{"compound": "monoclinic Al₂Se₂S", "space_group": "Cm", "system": "at the lattice parameters of Ga₂Se₂S", "method": "evGW0@r2SCAN", "theoretical bandgap [eV]": 3.51}
{"compound": "tetragonal Zn₂Cu", "space_group": "P4/nmm", "system": "-1.2% isotropic strain within the (001) plane", "method": "HISS", "theoretical bandgap [eV]": 0.00}
{"compound": "tetragonal ScRhPt₂", "space_group": "P4/mmm", "system": "+2% uniaxial strain parallel to [100]", "method": "optB88-vdW", "theoretical bandgap [eV]": 0.00}
{"compound": "1T-HfS₂", "space_group": "P3̄m1", "system": "under 8 GPa", "method": "GW (G0W0@PBE)", "theoretical bandgap [eV]": 1.13, "observed": "HfS2 (1T octahedral layered, P-3m1) at ambient pressure: band gap = 1.96 eV"}
{"compound": "triclinic BaSr₂NiS₂O₂", "space_group": "P1", "method": "HSE", "theoretical bandgap [eV]": 2.89}
{"compound": "InBNAs", "space_group": "R3m", "system": "+4.5% shear strain between [1-100] and [0001]", "method": "GGA-PBEsol", "theoretical bandgap [eV]": 0.00}
{"compound": "AgSn2Br5", "space_group": "C2/c", "method": "M06-SX", "theoretical bandgap [eV]": 3.37}
{"compound": "α-Ge₃N₄", "system": "-1.2% uniaxial strain parallel to [112̄0]", "method": "HSE", "theoretical bandgap [eV]": 3.89}
{"compound": "monoclinic LaThN₂I", "space_group": "P2₁/m", "system": "under 1 GPa", "method": "HSE", "theoretical bandgap [eV]": 2.99}
{"compound": "tetragonal BeSe", "space_group": "P4/nmm", "system": "+1% uniaxial strain parallel to [100]", "method": "rVV10", "theoretical bandgap [eV]": 2.57, "observed": "unstrained BeSe (F-43m): band gap = 4.0 eV"}
{"compound": "trigonal Ca₃Cd₂Cu₂As₄", "space_group": "P3̄m1", "system": "-2.25% isotropic strain within the (112̄0) plane", "method": "HSE", "theoretical bandgap [eV]": 0.75}
{"compound": "rhombohedral RbNbO₃", "space_group": "R3m", "method": "HSE", "theoretical bandgap [eV]": 4.02}